Crystal & Space group & Case & Theory & Result & measured \\
\hline
V$_3$AlGa$_2$O$_{12}$ & P$\bar{1}$, #2 & - & Meep, on r2SCAN with the gap of HSE06 & WGP extinction ratio at 193 nm 43.4 dB; wire grid polarizer transmission (193 nm) 28 % & - \\
SnSrTeO$_6$ & P312, #149 & - & HSE06 & volume 15 Å^3/atom & - \\
CuGe$_3$SbSe$_5$ & P3m1, #156 & - & HSE06 & volume 23 Å^3/atom & - \\
Cd$_4$Ag$_3$Nb$_7$Ti$_2$ & P4/mmm, #123 & - & r2SCAN & net magnetization 0.0 Bohr magnetons per atom & - \\
AlZrSi & Cmcm, #63 & - & r2SCAN & volume 18 Å^3/atom & - \\
GeO2 & C2/m & temperature: 300 & HSE06 & phonon thermal conductivity in the direction of highest conductivity at 300 K from HSE06 Boltzmann transport calculations 47.17 W/(m K); average isotopically pure lattice thermal conductivity at 300 K (BTE, HSE06) 31.18 W/(m K); 4ph share of the total scattering rate of heat-carrying phonons at 300 K (HSE06 phonon BTE) 2.8 %; HSE06 BTE mean free path Λ$_{50}$ at 50% thermal conductivity accumulation at 300 K 74.3 nm; a-axis lattice thermal conductivity at 300 K (BTE, HSE06) 18.77 W/(m K); b-axis lattice thermal conductivity at 300 K (HSE06, phonon BTE) 47.17 W/(m K) & GeO2 (P42/mnm): thermal conductivity = 52.9 W/(m K) (film, 1100 nm, along c, 300 K, time-domain thermoreflectance) \\
GeSi$_8$C$_9$ & I$\bar{4}$m2, #119 & - & HSE06 & computed VBM–CBM gap 2.3 eV & - \\
AlCaGa$_2$N$_3$O & P3m1 & - & r2SCAN & formation energy per atom -1.5 eV/atom & - \\
BaThO3 & Pnma & wavelength: 193, thickness: 2000, diameter: 80, bias: 5, gap: HSE06, bands: semilocal & AMSET (on r2SCAN's bands) & electron mobility (μ$_e$) in the PD 41.1 cm²/(V s); hole drift mobility in the photodiode 14.7 cm²/(V s) & - \\
PClF4 & Cmcm & - & r2SCAN+rVV10 & formation energy per atom -2.4 eV/atom & - \\
AcSeS & Pnma & - & r2SCAN & computed VBM–CBM gap 0.5 eV & - \\
InNb$_2$Sc$_2$C$_3$ & P6$_3$/mmc, #194 & - & PBEsol & formation energy per atom -0.7 eV/atom & - \\
PtPdFe$_2$ & P4/mmm, #123 & - & r2SCAN & site magnetic moment (max.) 3.28 μB; μ$_{0M}$ 1.50 T; Fermi-level spin polarization magnitude 63 %; ferromagnetic stabilization energy relative to the lowest competing magnetic order 59 meV per magnetic atom & - \\
ordered PtSn$_{0.5}$Si$_{0.5}$Se & R3, #146 & temperature: 900, bands: hse06, doping: 19 & Boltzmann transport at a constant relaxation time (r2SCAN's bands fitted to HSE06's, with spin-orbit coupling) & p-type Seebeck coefficient S (10¹⁹ cm⁻³, 900 K, CRTA) 475 μV K⁻¹; conductivity mass of holes (p = 10¹⁹ cm⁻³, T = 900 K) 0.51 m0; Fermi surface complexity factor at a hole concentration of 10¹⁹ cm⁻³ and 900 K 4.2; (S²σ)_max for hole doping (CRTA, τ = 10 fs, T = 900 K) 52.2 μW/(cm K²); (S²σ)_max for hole doping along the highest-PF axis (CRTA, τ = 10 fs, T = 900 K) 56.0 μW/(cm K²); thermoelectric power factor (PF) anisotropy ratio, best/worst axis, with hole doping optimised for the best axis (T = 900 K) 1.1 & - \\
Ba$_6$SrThB$_6$O$_{18}$ & R$\bar{3}$, #148 & temperature: 300 & r2SCAN & phonon thermal conductivity κ$_{ph}$ in the direction where it is highest, from the Boltzmann equation with r2SCAN at 300 K 0.93 W/(m K); average lattice thermal conductivity κ$_L$ at 300 K without isotope scattering (Boltzmann transport equation, r2SCAN) 0.81 W/(m K); Γ$_{4ph}$/Γ$_{total}$ of heat-carrying phonons at 300 K (r2SCAN, BTE) 21.6 %; phonon mean free path at which the normalized cumulative κ$_L$ reaches 0.5 (BTE with r2SCAN, T = 300 K) 7.6 nm; a-axis lattice thermal conductivity at 300 K (r2SCAN, phonon BTE) 0.75 W/(m K); κ$_L$ along b at 300 K (r2SCAN, phonon BTE) 0.75 W/(m K) & - \\
Al$_3$Se$_4$ & R$\bar{3}$m, #166 & - & r2SCAN+rVV10, for the best-conducting or the mean polarisation & photon energy for an interband contribution of 1 to the imaginary permittivity (light polarized along the best-conducting direction or polarization-averaged) 0.94 eV; energy ħω_pl of the lowest plasma resonance (highest-conductivity or mean polarisation) 1.56 eV & - \\